DFT results

Pb₄SeTe₃ in P1̄, In_Pb (next to 1 Se and 5 Te), substituted fraction x = 1/16 by HSE06 hybrid DFT → calculated gap between the highest occupied and lowest unoccupied levels 0.000 eV
Rb₂ZrCl₂I₄ in C2/m, Hf_Zr, substituted fraction x = 1/4 by r2SCAN meta-GGA → energy of substitution 0.07 eV
LiTbSe2 in R-3m by r2SCAN meta-GGA → magnetic moment 1.50 μB/atom
paratellurite (TeO₂) by HISS → calculated max. energy gap near EF 4.871 eV, calculated gap between the highest occupied and lowest unoccupied levels 4.871 eV; vs expt.: band gap = 3.69 eV (powder, 295 K, diffuse reflectance)